| Crystal | Space group | System | Theory | Remark | Result | observed |
|---|---|---|---|---|---|---|
| AlSc₂Si₂ | #127 | spin polarization neglected | r2SCAN+rVV10 | - | bulk modulus B_0 109 GPa | - |
| dimolybdenum nitride | #141 | - | r2SCAN | - | volume 12.0 Å³ per atom | volume 11.76 Å³/atom (diffraction) |
| Ta₄N₅ | #87 | - | r2SCAN | - | elongation of the Wulff shape 1; flatness of the minimum-surface-energy crystal shape 1.024; largest {hkl} Wulff area fraction 60 %; surface energy weighted by Wulff facet area fractions 1.60 J/m2; energy of formation for a particle 5 nanometres in size -1.108 eV atom⁻¹; degree of sphericity of the equilibrium crystal habit 0.83 | - |
| ZnNi₂O₅ | #12 | - | r2SCAN | the magnetic order is undecided | net magnetization 0.25 Bohr magnetons per atom | - |
| Y3N2 | R-3m | - | optB86b-vdW | - | density ρ 5.38 g/cc; energy relative to competing phases 43 meV atom⁻¹; electronic DOS g(E_F) 0.71 per eV per atom | - |
| dibismuth trimolybdenum dodecaoxide | #14 | Ca-for-Bi substitution | the study of a defect (r2SCAN, against HSE06's band edges, with one trapped carrier's self-interaction removed) | - | defect formation energy for a midgap Fermi level, minimized over the allowed atomic chemical potentials 0.79 eV | - |
| Al₃La₄O₁₀ | #139 | (001) slab | r2SCAN | - | E_vac − E_F 2.84 eV | - |
| Zr7TiV16O56 | R-3 | - | r2SCAN | - | enthalpy of formation -2.87 eV atom⁻¹ | - |
| BiNdOS₂ | #129 | - | vdW-DF3-opt2 | - | enthalpy of formation -1.81 eV atom⁻¹ | - |
| BeZnSi2As4 | I-4 | Co on Si's site | the study of a defect (r2SCAN, along one configuration coordinate) | - | defect luminescence FWHM at 300 K 0.24 eV; Huang-Rhys factor of the defect 5.5 | - |
| CuAsTe | #62 | - | r2SCAN+rVV10 | - | elongation of the Wulff shape 1.02; flatness of the minimum-surface-energy crystal shape 1.03; surface energy weighted by Wulff facet area fractions 0.53 J/m2; energy of formation for a particle 5 nanometres in size 0.055 eV atom⁻¹; degree of sphericity of the equilibrium crystal habit 0.94 | - |
| PdGdKO₃ | #12 | - | r2SCAN | - | volume 14.9 Å³ per atom | volume 15.04 Å³/atom (294 K, diffraction) |
| PbSbO2I | Cmcm | - | HSE06+D3 | - | calculated smallest valence-to-conduction band separation at the same k-point 2.68 eV; calculated band gap including spin-orbit coupling 2.23 eV; density ρ 7.79 g/cc; energy relative to competing phases -54 meV atom⁻¹ | PbSbO2I (alloy, I4/mmm): band gap 2.48 eV (UV/Vis diffuse reflectance) |
| Ga₁₃Nb₅ | #65 | - | r2SCAN | - | bulk modulus B_0 138 GPa | - |
| MoGdO₅ | #14 | (010) slab | r2SCAN | - | surface formation energy 0.42 J/m2 | - |
| PbCd₇Be₈Ge₁₆P₃₂ | #82 | (100) slab | r2SCAN | perhaps lowered by a distortion | surface formation energy 1.21 J/m2 | - |